Computed values

hybrid DFT (HSE06) gives ordered Cd0.5Hg0.5Te (P-4m2, no. 115) (at 3 GPa) a computed band gap of 0.81 eV.
PBE+D3 predicts that CsP4F13 (I-4, no. 82) (-2.25% uniaxial strain along [001]) has a computed band gap of 4.65 eV.
DFT (r2SCAN) gives Ni2Pt2GeSi3 (Pm) (+0.8% uniaxial strain along [010]) a computed band gap of 0.00 eV.
GW (G0W0@PBEsol) predicts that cubic calcium tin oxide (at 2.5 GPa) has a computed band gap of 3.71 eV. Experimentally, CaSnO3 (Pnma) at ambient pressure has a band gap of 4.6 eV (powder, diffuse reflectance).
PBE0 predicts that ordered Ge0.5Si0.5O2 (I-4, no. 82) has a computed band gap of 7.23 eV.
DFT-PBEsol gives ordered SrZr0.5Ti0.5O3 (P4mm, no. 99) a computed band gap of 1.96 eV.
DFT-PBEsol predicts that ReO3-type tungstic oxide has a computed band gap of 0.55 eV. Measurements on WO3 (monoclinic, P21/c) find a band gap of 2.8 eV.
HSEsol predicts that VSn2S5Se (P3m1, no. 156) (-2.4% uniaxial strain along [1-100], other dimensions held) has a computed band gap of 0.00 eV.
DFT-PBE predicts that theta-Ni2Si (P63/mmc) has a computed band gap of 0.00 eV. Experimentally, Ni2Si (Pnma) has a band gap of 0 eV (metallic, no gap).
DFT (LDA) gives ordered Ga0.5Al0.5N (P3m1, no. 156) (on the lattice of InAlN2) a computed band gap of 1.51 eV.
DFT (r2SCAN) predicts that ordered AlP0.5Sb0.5 (R3m, no. 160) has a computed band gap of 0.77 eV.
revPBE gives K2CuAsCl6 (Fm-3m, no. 225) a computed band gap of 0.46 eV.
HSEsol predicts that Al2CO (aluminium monoxycarbide) (P-4m2, no. 115) has a computed band gap of 1.93 eV.
DFT (LDA) predicts that orthorhombic CaCl2 (Pnnm) (-1.2% biaxial strain in the (010) plane) (remark: doubtful: the cell may not be fully relaxed) has a computed band gap of 5.05 eV. Measurements on unstrained CaCl2 (Pnnm) find a band gap of 10.5 eV (single crystal, XPS and quantum yield).
DFT-PBE predicts that CuPt-ordered GaAs0.5Sb0.5 (-3% uniaxial strain along [1-100]) has a computed band gap of 0.00 eV. In experiments on unstrained GaAs0.5Sb0.5 (alloy, F-43m), the band gap is 0.81 eV.
PBE0 gives ordered LaTa0.5Nb0.5O4 (P2, no. 3) (+1% uniaxial strain along [001], other dimensions held) a computed band gap of 5.82 eV.
GW (G0W0@PBEsol) predicts that cubic barium titanium oxide (Pm-3m, no. 221) has a computed band gap of 3.21 eV. As measured, it has a band gap of 3.41 eV (thermal gap from high-temperature equilibrium conductivity (above 600 C), conductivity minimum vs PO2).
DFT-PBEsol gives ordered Ge0.5Si2.5N4 (Pm, no. 6) (+3% biaxial strain in the (010) plane, other dimensions held) a computed band gap of 3.42 eV.
DFT (LDA) predicts that CsMn2P2 (I4/mmm) (spins alternating (110) planes) has a computed band gap of 0.00 eV.
DFT (LDA) gives In3GaAl2N6 (P3m1, no. 156) (+1% biaxial strain in the (10-10) plane) a computed band gap of 0.18 eV.
HSE06@PBE gives RbCl (rubidium chloride) (Fm-3m, no. 225) (on the lattice of RbBr) a computed band gap of 5.92 eV. In experiments on unstrained RbCl (Fm-3m), the band gap is 8.5 eV.
r²SCAN+D4 gives γ-silver sulfoiodide a computed band gap of 0.98 eV. In the lab, Ag3SI (β, Pm-3m) shows an optical gap of 1.11 eV (298 K, annealed, photoacoustic spectroscopy).
DFT (LDA) predicts that ordered AlAs0.5Sb0.5 (R3m, no. 160) (+2% biaxial strain in the (11-20) plane, other dimensions held) has a computed band gap of 0.33 eV.
DFT-PBE predicts that In4NPAs2 (Pm, no. 6) (+2.4% uniaxial strain along [010]) has a computed band gap of 0.00 eV.